First-principles data

Calculations on CoSnO3 (R-3) with GGA-PBE yield a total magnetic moment per atom of 0.60 μB per atom. With DFT-LDA, we obtain for a sheet of HfZrSe2Te2 (P2/m) (2 layers) a N(E) within ~0.2 eV of EF of 0.150 states/eV per atom. In the lab, InAs (wurtzite, P63mc) shows a band gap of 0.44 eV (nanostructure, 300 K, polarized photocurrent spectroscopy). Calculations on wurtzite indium(III) arsenide (P6₃mc) with HSE06+D3(BJ) yield a calculated lowest direct band-gap energy E_dir of 0.447 eV. With GGA-PBE, we obtain for ordered TiGa₀.₅Al₀.₅ (P4/mmm) an a-axis lattice constant of 2.822 Å, a c lattice constant of 8.024 Å, a density ρ of 5.000 g/cm³, an average distance from each atom to its closest neighbor of 2.810 Å and a minimum nearest-neighbour distance of 2.806 Å. Calculations on the neutral fluorine interstitial in Ge₃N₄ (germanium(IV) nitride) (I4̄3d) (28-atom simulation cell, N-rich chemical potentials) with rSCAN (remark: doubtful: it includes the strain energy of another functional's geometry) yield a defect formation enthalpy ΔHf of 0.67 eV. With r2SCAN meta-GGA, we obtain for TiRuNb₂O₈ (C222) (remark: doubtful) a N(E) within ~0.4 eV of EF of 0.097 states/eV per atom. In experiments on bulk CdBr2 (R-3m), the band gap is 4.5 eV. Calculations on a nanosheet of CdCl2-type cadmium(II) bromide (3 monolayers) with r2SCAN+D3(BJ) yield a calculated VBM–CBM gap of 3.65 eV. With rSCAN, we obtain for TaMo₂N₃ (R32) a calculated VBM–CBM gap of 0.00 eV. With PBEsol+D3(BJ), we obtain for the (110) surface plane of Li₂ClF (P4/mmm) (t_film = 11.9 Å) (remark: doubtful: the cells may differ in a second way, such as a distortion that only some of them made, so their differences needn't come from the stated change) a VBM depth below vacuum of 7.33 eV. With AM05, we obtain for the neutral boron vacancy (site 2 of 2) in TiNbB₂ (Amm2) (28-atom simulation cell) a N(E) within ~0.4 eV of EF of 0.475 states/eV per atom. Calculations on the (100) surface of BiSi2NbO8 (I-4m2) (6.8 Å film) with GGA-PBEsol yield a specific surface energy of 0.51 J/m2. With optB88-vdW, we obtain for a nanosheet of β-zirconium nitride iodide (1L) a cleaving energy of 0.32 J/m2. Calculations on the (110) surface plane of WGeSi (I4mm) (t_film = 11.5 Å) with DFT-LDA yield a N(E) within ~0.2 eV of EF of 0.622 states/eV per atom. Calculations on Pb substituting for Sb in Ge2SbGaTe5 (P3m1) (1 in 4) with rev-vdW-DF2 yield an a-axis lattice constant of 4.200 Å, a c lattice constant of 16.79 Å, an avg. dopant–NN distance (6 neighbors) of 3.176 Å and a relative variation of the volume per atom of 0.397 %. With SevenNet-0 (machine-learned potential), we obtain for the neutral silver vacancy in Au₂Ag (Immm) (27-atom simulation cell, Ag-rich chemical potentials) a defect formation enthalpy ΔHf of 0.51 eV. With GGA-PBEsol, we obtain for a nitrogen-on-oxygen substitution (next to 1 Nb and 1 V) in VNbO₄ (Imm2) (12.5% N-doped) a N(E) within ~0.4 eV of EF of 0.352 states/eV per atom, a spin polarization near EF of 73.28 %, a net μ_spin per cell of 2.985 Bohr magnetons and a highest spin magnetic moment among all atomic sites of 1.120 Bohr magnetons. With DFT-LDA, we obtain for a nanosheet of TiSnS₄ (P2/m) (1L) a N(E) within ~0.2 eV of EF of 0.200 states/eV per atom. With r2SCAN+D3(BJ), we obtain for a phosphorus-on-selenium substitution in ZrSn₂S₅Se (P3m1) (1 out of 4) an a-axis lattice constant of 3.674 Å, a c lattice constant of 17.98 Å, an avg. dopant–NN distance (3 neighbors) of 2.620 Å and a relative variation of the volume per atom of -0.430 %. When SnO2 (rutile, P42/mnm) is measured, the electron affinity is 4.5 eV (approximate, from conduction band minimum versus vacuum). Calculations on the (001) surface plane of anatase-type stannic oxide (I4₁/amd) (t_film = 10.4 Å) with LAK yield an E_vac − E_CBM of 6.38 eV. Calculations on a tellurium-on-phosphorus substitution (site 2 of 3) in In₅AlP₆ (P4̄m2) (1 out of 12) with GGA-PBE yield an energy of substitution of 0.93 eV. As measured, bulk WS2 (P63/mmc) has a smallest direct gap of 2.0 eV (300 K, A exciton transition energy, exciton binding not added). Calculations on a nanosheet of WS₂ (tungsten disulphide) (P6₃/mmc) (3 monolayers) with DFT-LDA yield a calculated lowest direct band-gap energy E_dir of 1.920 eV. Calculations on the (001) surface of GeSiN2O (P21) (19.3 Å film) with HSE06@PBE yield an E_vac − E_CBM of 3.21 eV. With GGA-PBEsol, we obtain for Sc₃Ga₂B₄Al₃N₁₂ (P3) an electron effective mass m* of 0.72 m0. Calculations on MgHfAs2 (I-42d) with GGA-PBEsol yield a calculated VBM–CBM gap of 1.12 eV. Calculations on the (112̄0) surface plane of SnSi₂Ge₃ (P3m1) (4.1 Å slab, dangling bonds saturated with H) with revPBE (remark: doubtful: it includes the strain energy of another functional's geometry) yield an excess energy per unit surface area vs. the bulk and free H₂ molecules of 0.123 J/m2. Calculations on an indium-on-tin substitution in Cd₃SnTe₄ (P4/mmm) (1 out of 4) with GGA-PBE yield a N(E) within ~0.4 eV of EF of 0.264 states/eV per atom. With DFT-LDA, we obtain for a nanosheet of TiSnS₃Se (Pm) (2 monolayers) (remark: doubtful) a work function Φ of 6.18 eV. When In0.4Ga0.6As (alloy, F-43m) is measured, the band gap is 0.9 eV (polycrystal, direct, n-type, extrapolated to 0 K, optical absorption). Calculations on the (112̄0) surface plane of ordered In₀.₄Ga₀.₆As (R3m) (t_film = 6.2 Å) with r2SCAN+D3(BJ) yield a calculated VBM–CBM gap of 0.55 eV. With DFT-LDA, we obtain for a nanosheet of MoSeTe (Pm) (1L) a VBM depth below vacuum of 5.24 eV. Calculations on the (001) surface plane of CrB-type calcium monosilicide (t_film = 7.7 Å) with r2SCAN meta-GGA yield a N(E) within ~0.2 eV of EF of 0.439 states/eV per atom. With GGA-PBE, we obtain for CdZn₆O₇ (C2/m) an a-axis lattice constant of 10.29 Å, a lattice constant b of 3.097 Å and a c lattice constant of 9.413 Å. Calculations on the (11-20) surface of MgCdS2 (R-3m) (3.8 Å film) with r2SCAN meta-GGA yield a VBM depth below vacuum of 5.81 eV.